Simulation summary

Calculations on infinite-layer NdNiO2 with PBEsol yield a D(E) averaged from about 0.2 eV below to about 0.2 eV above EF of 1.768 states/eV per atom, an average electron speed at the Fermi level of 0.913 10⁵ m/s, a spin polarization near EF of 86.23 % and a maximum site-projected spin moment of 2.960 μB. With TM, we obtain for Cs2CuNiCl6 in P-3m1, #164 (at the lattice parameters of Rb2CuNiCl6) a magnetic moment per atom of 0.30 μB/atom. With r²SCAN, we obtain for CsPbH in P21/m a reciprocal of the direction-averaged inverse hole effective mass of 1.542 m_0, a Hill shear modulus of 4.91 GPa, a modulus of elasticity (Hill average) of 12.81 GPa, a polycrystalline Poisson's ratio ν (Hill average) of 0.305 and a longitudinal sound speed in the polycrystalline material of 1.826 km/s. With PBEsol, we obtain for anti-ThCr2Si2-type Gd2BiO2 a ΔEf of -2.75 eV/atom. Calculations on V3B2 in P4/mbm, #127 ((001) plane strained biaxially by +0.8%) with LDA yield a D(E) averaged from about 0.2 eV below to about 0.2 eV above EF of 0.390 states/eV per atom. Calculations on elemental gallium in R-3m, #166 with r2SCAN+SOC yield a D(E) averaged from about 0.2 eV below to about 0.2 eV above EF of 0.400 states/eV per atom. Calculations on Ag2HgSiSeTe3 in Cm, #8 with TASK yield a computed min. direct gap of 0.794 eV. With HLE17, we obtain for CsCdIrCl6 in P312, #149 (at the lattice parameters of CsMgIrCl6) (remark: doubtful) a reciprocal of the direction-averaged inverse hole effective mass of 3.963 m_0. Calculations on Cu2ZnGeS3Te in P1 (P1 order with 42% unlike pairs) with PET-OMat-S (machine-learned potential) yield an incompressibility of 62 GPa. Calculations on LaAuSeSO8 in P3m1, #156 with TM yield an effective mass of electrons of 0.58 m_0. With PBE0, we obtain for BaSr3O3 in Imm2, #44 ((001) plane strained biaxially by +1%) a computed bandgap energy of 1.18 eV. With r2SCAN+rVV10, we obtain for Ta2Mo5 in C2/m, #12 (at the lattice parameters of V2Mo5) a computed bandgap energy of 0.00 eV. Experiment gives IrGe (Pnma) a band gap of 0 eV (a metal, no gap). With LDA, we obtain for IrGe in P63mc a computed bandgap energy of 0.00 eV. With LDA, we obtain for MnCu14Ge in P4/mmm, #123 a D(E) averaged from about 0.4 eV below to about 0.4 eV above EF of 0.383 states/eV per atom, a spin polarization near EF of -18.41 % and a maximum site-projected spin moment of 3.680 μB. With GW (G0W0 from r2SCAN), we obtain for Tl2AuI3Br2 in P-1, #2 a computed min. direct gap of 1.168 eV. With PET-OMAD-S (machine-learned potential), we obtain for Ba2CaS3 in P-3m1 (on the lattice of Ba2SrS3) a Hill shear modulus of 24.45 GPa, a modulus of elasticity (Hill average) of 60.43 GPa, an elastic modulus C11 of 66.22 GPa, an elastic modulus C12 of 22.02 GPa, an elastic modulus C13 of 24.33 GPa and an elastic modulus C33 of 69.48 GPa.